Formula  Symmetry  System  Theory  Remark  Result  lab value
6H-silicon carbide  -  V<sub>C</sub>[0] defect (site 2 of 3), 48-atom cell, Si-rich  PET-OMat-S+D3(BJ) (machine-learned potential)  -  formation energy E<sub>f</sub> 3.0 eV  -
Ca<sub>2</sub>Sb(100) surface  I4/mmm, tetragonal  7.1 Å film  PBEsol  -  vacuum work function 3.0 eV  -
akimotoite (MgSiO3)  R-3  (10-11) surface, 11.7 Å film  PBE+D3(BJ)  -  calculated smallest valence-to-conduction band gap at the same k-point 3.431 eV  bulk MgSiO3 (enstatite, Pbca): band gap = 8.8 eV (300 K, normal-incidence specular reflectance)
HfSnSe<sub>4</sub>  C2/m, monoclinic  two-dimensional crystal, 2 layers  PBE+D3(BJ)  -  cleavage energy E<sub>cl</sub> 0.4 J/m^2  -
NaLiSi<sub>4</sub>N<sub>6</sub>  Cm, monoclinic  -  PBEsol  -  calculated bandgap 4.5 eV  -
fcc lanthanum  Fm-3m, cubic  -  PBEsol  -  mean density of states in a window of roughly ±0.2 eV centred on E<sub>F</sub> 1.762 states/eV per atom; average Fermi velocity 4.677 10⁵ m/s  -
monoclinic gallium oxide(110) surface  -  6.0 Å film  PBEsol  doubtful: the cells may differ in a second way, such as a distortion that only some of them made, so their differences needn't come from the stated change  calculated bandgap 2.3 eV  bulk Ga2O3 (monoclinic, C2/m): band gap = 4.9 eV
SrCaTi2O6  I-42m  -  PBE  -  average volume per atom 12 A^3/atom  -
Pt<sub>4</sub>GeSi  C2/m, monoclinic  Pt<sub>Ge</sub>[0] defect, 24-atom cell, from the pure elements  PBE  -  formation energy E<sub>f</sub> 2.3 eV  -
Al<sub>4</sub>PAs<sub>3</sub>  Amm2, orthorhombic  -  HSEsol  -  calculated largest energy gap near the Fermi level 1.913 eV; calculated energy separation between the highest filled and lowest empty states 1.913 eV  -
AgAl  P3m1, trigonal  Li<sub>Ag</sub> defect (site 1 of 4), 1 in 16  PBEsol  -  mean density of states in a window of roughly ±0.4 eV centred on E<sub>F</sub> 0.317 states/eV per atom  -
alpha-gallium nitride  -  -  PBE0@PBE  -  calculated largest energy gap near the Fermi level 3.881 eV; calculated energy separation between the highest filled and lowest empty states 3.881 eV  band gap = 3.4 eV (wurtzite, at Γ)
NaMo<sub>3</sub>S<sub>3</sub>(0001) surface  P6<sub>3</sub>/m, hexagonal  6.6 Å film  LDA  -  vacuum work function 4.5 eV  -
beta-GaAlO<sub>3</sub>(001) surface  -  5.6 Å film  HSE06@PBE  -  calculated bandgap 3.9 eV  GaAlO3 (alloy, R-3c): band gap = 6.45 eV (film, XPS energy-loss onset)
Mg<sub>2</sub>Zn<sub>2</sub>STe<sub>3</sub>  Cm, monoclinic  -  PBEsol  -  softest optical mode frequency at q = 0 (negative if unstable) 39.01 cm⁻¹  -
WC-type niobium nitride(11-20) surface  -  5.9 Å film  PBEsol  -  surface formation energy 3.2 J/m^2  -